First-principles data

LuTlTe2 in I4/mcm
functional: PBE
volume per atom: 35.9 Å³ per atom

normal spinel Mg2SnO4 in Fd-3m, at 10 GPa
functional: rigid-ion Morse (force field)
volume per atom: 10.9 Å³ per atom

θ-Ga₂Cu
functional: PBEsol
volume per atom: 15.1 Å³ per atom
lab value: volume = 15.59 Å³/atom (diffraction)

V₃Nb₂TaN₆ in Pm, #6, under uniaxial strain of -2% in the [010] direction
functional: PET-OMat-S (machine-learned potential)
volume per atom: 9.8 Å³ per atom

InGaAl2Sb4 in Pm, -1.5% uniaxial strain along [001]
functional: PBEsol
volume per atom: 30.2 Å³ per atom

AlCd₃Ni₃As in Pmm2, #25, under 2.5 GPa
functional: PBE
volume per atom: 15.8 Å³ per atom

hcp Cd in P6₃/mmc, #194, under 8 GPa
functional: RPBE
volume per atom: 20.8 Å³ per atom
lab value: Cd (P63/mmc) at ambient pressure: volume = 21.59 Å³/atom (diffraction)

Rh₂LiAs in Fm3̄m, #225, under 12 GPa
functional: PBEsol
volume per atom: 11.9 Å³ per atom

Hg₅S₃Te₂ in I4̄m2, #119
functional: Stillinger-Weber (force field)
volume per atom: 28.2 Å³ per atom

CuPt-ordered AlGaAs₂
functional: MACE-MPA-0 (machine-learned potential)
volume per atom: 23.5 Å³ per atom

B1 AgCl, under 2 GPa
functional: r²SCAN
volume per atom: 20.5 Å³ per atom
lab value: AgCl (Fm-3m) at ambient pressure: volume = 21.33 Å³/atom (diffraction)

CsCl-type CdAu, +2.4% biaxial strain parallel to (001)
functional: revPBE
volume per atom: 20.0 Å³ per atom
lab value: unstrained CdAu (Pm-3m): volume = 18.30 Å³/atom (diffraction)

monoclinic ZrO₂
functional: r²SCAN
volume per atom: 11.8 Å³ per atom
lab value: volume = 11.72 Å³/atom (diffraction)

MoWSi₂C₄ in P3m1, #156, P3m1-type order, 30% pairs of dissimilar atoms
functional: PBEsol
volume per atom: 11.5 Å³ per atom

NiCo₂RuSi₈ in R3m, #160
functional: GFN1-xTB (tight binding)
volume per atom: 14.7 Å³ per atom

2H-WS2 in P63/mmc
functional: optB88-vdW
volume per atom: 18.4 Å³ per atom
lab value: volume = 17.68 Å³/atom (diffraction)